DFT results

SnCo₄Y (#65) / HSEsol / net magnetic moment μ: 1.3 μ_B/atom
Co₄IrMn (#216) / PBEsol / net magnetic moment μ: 1.8 μ_B/atom
Co8SiGe (P4/m) / PBEsol / net magnetic moment μ: 0.9 μ_B/atom
Sr2MnCdO2Se2 (Cm), on the lattice of Sr2MnZnO2Se2 / PBEsol / net magnetic moment μ: 0.0 μ_B/atom
Fe₃Mn (#194) / r2SCAN / net magnetic moment μ: 3.1 μ_B/atom
CoFe (#38) / HSE06 (remark: doubtful: it relaxed to a cell whose proportions differ from the given one's by over 8%) / net magnetic moment μ: 2.5 μ_B/atom; vs experiment: Fe0.5Co0.5 (Pm-3m): saturation moment per atom = 2.42 μB (magnetization)
RuMnYSi₂ (#119) / HISS / net magnetic moment μ: 0.6 μ_B/atom
ThCr2Si2-type Co₂LaP₂, pressure: 6 GPa / MN15-L / net magnetic moment μ: 0.5 μ_B/atom; vs experiment: Co2LaP2 (I4/mmm): net moment = 0.184 μB/atom (at 2 K, from Arrott plots of the magnetisation, on a single crystal)